Computed values

gold dioxide (space group Fmmm), started as Fmmm (form 1) by optB88-vdW => density of states within about 0.2 eV of the Fermi level 0.935 states/eV per atom, mean Fermi velocity 2.186 10⁵ m/s
ordered Na0.75Li0.25S (space group P-3m1), -1.2% biaxial strain in the (0001) plane by LDA => hole mass (harmonic mean over directions) 1.183 m_e, energy relative to the unstrained cell 1.669 meV/atom, mean in-plane stress, positive in tension -1.171 GPa
Fe2Ru3Ni3 (space group Pmmm) by PET-OMat-S (machine-learned potential) => formation energy 0.10 eV per atom
SrPbPI, sheet by PBEsol+D3 (remark: doubtful) => ionization energy 6.01 eV
cubic cesium cadmium chloride (space group Pm-3m), +3% biaxial strain in the (001) plane by r2SCAN+D3(BJ) => energy relative to the unstrained cell 9.893 meV/atom, mean in-plane stress, positive in tension 1.912 GPa
CSi5 (space group P3m1) by r2SCAN => density of states within about 0.2 eV of the Fermi level 0.068 states/eV per atom
AuGaS3 (space group Cc) by PET-MAD-S 1.6 (machine-learned potential) => shear modulus (Hill average) 19.39 GPa, Young's modulus (Hill average) 50.05 GPa, Poisson's ratio (Hill average) 0.291, longitudinal speed of sound in a polycrystal 3.366 km/s, transverse speed of sound in a polycrystal 1.828 km/s, elastic Debye temperature 220.9 K
RhCo6 (space group Cmcm) by PET-OMat-S (machine-learned potential) (remark: without LO-TO splitting) => highest zone-center phonon 324 cm⁻¹
EuPd2Al3 (space group P6/mmm) by PBE+U => largest spin moment on one atom 6.740 μB
rock salt manganese(II) oxide by PBE (remark: not the ground state) => density of states within about 0.2 eV of the Fermi level 0.314 states/eV per atom, mean Fermi velocity 2.941 10⁵ m/s, spin polarisation near the Fermi level 46.76 %, largest spin moment on one atom 4.797 μB; vs measured: ordered moment = 4.79 μB (for Mn)
CsCl-type IrAl by PBEsol => volume 13.4 Å³ per atom
WVCN (space group Pm), on the lattice of WNbCN by PBE => density of states within about 0.2 eV of the Fermi level 0.734 states/eV per atom
Al2CS (space group R3m), -3.6% biaxial strain in the (0001) plane by PBE => electron effective mass 0.32 electron masses
zinc-blende GaP (space group F-43m) by PET-MAD-S 1.6 (machine-learned potential) => shear modulus (Hill average) 49.71 GPa, Young's modulus (Hill average) 123.0 GPa, energy relative to the wurtzite structure -7.94 meV/atom, Poisson's ratio (Hill average) 0.237, Vickers hardness (empirical estimate) 7.506 GPa, longitudinal speed of sound in a polycrystal 5.909 km/s; vs measured: shear modulus = 55.3 GPa (isotropic average of measured elastic constants), Young's modulus = 142.9 GPa (zincblende, isotropic polycrystal average), Poisson's ratio = 0.31 (single crystal), Knoop hardness = 9 GPa, longitudinal speed of sound = 6.3 km/s
LaAuAl3 (space group I4mm), at 3 GPa by PBEsol => density of states within about 0.2 eV of the Fermi level 0.248 states/eV per atom
ordered Ta0.8Nb0.2C (space group R-3m) by PET-MAD-S 1.6 (machine-learned potential) => bulk modulus 247 GPa
GaAl2N3 (space group P63mc) by PW91 => formation energy -1.28 eV per atom
monoclinic ZrO2 (space group P21/c) by HSE06 => calculated band gap 5.22 eV; vs measured: band gap = 5.5 eV
antiperovskite MgCCo3 (space group Pm-3m), spins alternating (111) planes by PBE => calculated band gap 0.00 eV
wurtzite MgO (space group P63mc), -0.8% uniaxial strain along [11-20] by MACE-MPA-0 (machine-learned potential) => energy relative to the unstrained cell 0.336 meV/atom, uniaxial stress, positive in tension -1.114 GPa
PtCu6Al (space group R-3m) by PBE => calculated band gap 0.00 eV
CuCd2GaS4 (space group I-42m), -3.6% biaxial strain in the (100) plane by PET-MAD-S 1.6 (machine-learned potential) => volume 21.3 Å³ per atom
IrNiGe (space group P63/mmc) by SevenNet-l3i5 (machine-learned potential) (remark: without LO-TO splitting) => highest zone-center phonon 285 cm⁻¹
IrRh2Co9 (space group P-62m), +1.5% biaxial strain in the (0001) plane by PBE => magnetic moment 1.42 μB per atom